Computed values

Compound, Symmetry, Functional, Cell volume per atom [Å³ per atom], observed
monoclinic Ca4Sn2S3O5, Pm, r2SCAN meta-GGA, 17.5, -
monoclinic ordered Pb3SnTe0.5S1.5Se2, Cm, r2SCAN meta-GGA, 28.9, -
hexagonal VPt3, P63/mmc, MEAM (force field), 14.5, VPt3 (Pm-3m): volume 14.59 Å³/atom (diffraction)
Li2RhAl, F-43m, SCAN+rVV10, 12.9, volume 13.57 Å³/atom (diffraction)
monoclinic HfNiSi2, P21/m, HSE06 hybrid DFT, 14.2, -
rhombohedral Cs2K2ZnBi2, R-3m, DFT-LDA, 44.2, -
orthorhombic KY2MnO5, Immm, DFT (PBEsol), 13.2, -
Rh2NiSn, Fm-3m, PET-OMat-S (machine-learned potential), 14.8, volume 14.44 Å³/atom (diffraction)
monoclinic ordered Ag2Te1.5Se0.5S, Cm, SG4, 24.8, -
monoclinic ordered Hf0.25Zr0.5Ti0.25S2, Pm, r²SCAN+D3(BJ), 21.8, -
monoclinic Li4ScIn3Te8, C2/m, PET-OMAD-S (machine-learned potential), 26.1, -
monoclinic Bi6Se2S4Te3, Cm, r²SCAN+D3(BJ), 29.6, -
HfZrTaTe2Se4, Cm, rVV10, 27.0, -
triclinic Zn6SiGe2O12, P1, r2SCAN meta-GGA, 13.0, -
Pd5Ag2, C2/c, DFT (PBEsol), 15.2, -
monoclinic NaSnF2Br, P21/m, r2SCAN meta-GGA, 20.5, -
monoclinic ordered Cd0.4Zn0.6S, Cm, Stillinger-Weber (force field), 21.7, -
delafossite CuGaO2, R-3m, DFT (PBEsol), 10.9, volume 11.32 Å³/atom (diffraction)
Ba8Te2SeSI4, Immm, DFT (PBEsol), 38.6, -
Sc4BiSe3, Fmmm, DFT (PBEsol), 21.4, -
monoclinic BaSeAsPO8, Cm, r2SCAN meta-GGA, 14.4, -
monoclinic AlB3PAs3, Pm, PET-MAD-S 1.6 (machine-learned potential), 15.3, -
orthorhombic Hf5ZrFeAs2, Amm2, PET-OMat-S (machine-learned potential), 18.9, -
tetragonal PdNi4Cu4, I4/mmm, r²SCAN+rVV10, 11.3, -